Simulation summary

* Zn₄S₃Te (#25): LDA volume 20 Å³/atom
* Ga₂AgCuSe₂Te₂ (#1): PET-OMat-S (machine-learned potential) (remark: without LO-TO splitting) highest zone-center phonon frequency 217 cm-1
* KNaIn2I3Br (Pm): PBEsol bulk modulus 15 GPa
* CdY4Se7 (Cm): PBEsol transverse speed of sound in a polycrystal 2.285 km/s, elastic Debye temperature 261.0 K
* ScMgNO (#123), under 5 GPa pressure: WC computed smallest direct gap 0.751 eV
* HgPbS₂ (#26): PBEsol computed smallest direct gap 1.352 eV
* Zn₄BeSSe₄ (#160): LDA (remark: doubtful: it includes the strain energy of another functional's geometry) formation energy -0.7 eV/atom
* Ag₂NaRbTe₂ (#164): MACE-MPA-0 (machine-learned potential) volume 30 Å³/atom
* In6NP4As (P3m1), at 2 GPa: PBEsol lowest optical phonon at the zone centre (negative if imaginary) 29.14 cm⁻¹
* NaAuBaTeSe (P2): r2SCAN lattice constant a 7.707 Å, lattice constant b 5.181 Å, lattice constant c 8.602 Å, density 5.669 g/cm³, mean distance to the nearest neighbour 2.757 Å, β of the conventional cell 105.9 °
* Cd₆MgSeTe₆ (#160): r2SCAN lattice constant a 4.580 Å, lattice constant c 78.57 Å, density 5.387 g/cm³, mean distance to the nearest neighbour 2.791 Å
* fergusonite lanthanum niobate (#15): r2SCAN computed band gap 4.3 eV; vs lab value: band gap = 4.35 eV (monoclinic fergusonite, powder, UV-vis diffuse reflectance)